First-principles data

Formula; Space group; Theory; V/N [Å³ per atom]; observed
rhombohedral VMnS3; #148; r2SCAN meta-GGA; 18; -
tetragonal Ga5Ti4; #139; r2SCAN meta-GGA; 16; -
orthorhombic ScLaO3; #62; r2SCAN+rVV10; 13; volume 13.31 Å³/atom (diffraction)
InAsSe; Pm; r2SCAN+rVV10; 30; -
Ag2CdSiS4; I-42m; r2SCAN+rVV10; 22; -
monoclinic RuNi2; #12; r2SCAN meta-GGA; 12; -
spinel Ga2ZnO4; -; r2SCAN0; 10; -
monoclinic Al3ScN4; #8; r2SCAN meta-GGA; 11; -
trigonal Al5Co6Fe; #164; r2SCAN meta-GGA; 11; -
cubic Ru2Tc6H; #225; r2SCAN meta-GGA; 13; -
triclinic CrAg2Cl6; #2; r2SCAN+rVV10; 23; -
orthorhombic RhNb5; #65; DFT (PBEsol); 17; -
orthorhombic VNbB3; #63; r2SCAN meta-GGA; 9; -
rhombohedral WGd6O12; #148; HSE06 hybrid DFT; 14; -
orthorhombic Fe4ErGe2; #58; r2SCAN meta-GGA; 15; -
rhombohedral In7Te10; #155; r2SCAN+rVV10; 36; volume 35.52 Å³/atom (diffraction)
rhombohedral Sc2C3N6; #167; HSE06 hybrid DFT; 14; -
tetragonal ZnCN2; #119; r2SCAN+rVV10; 13; ZnCN2 (I-42d): volume 13.16 Å³/atom (293 K, diffraction)
LaIrGeO; P4/nmm; r2SCAN meta-GGA; 18; -
hexagonal HgAgDy; #194; r2SCAN meta-GGA; 22; -
Ca2HgCdS4; I-42m; HSE06 hybrid DFT; 28; -
cubic BeHg3Te4; #215; r2SCAN+rVV10; 31; -
tetragonal GdLa2Si2; #127; r2SCAN meta-GGA; 27; -
alpha-MoNa2O4; -; HSE06 hybrid DFT; 14; volume 13.50 Å³/atom (298 K, diffraction)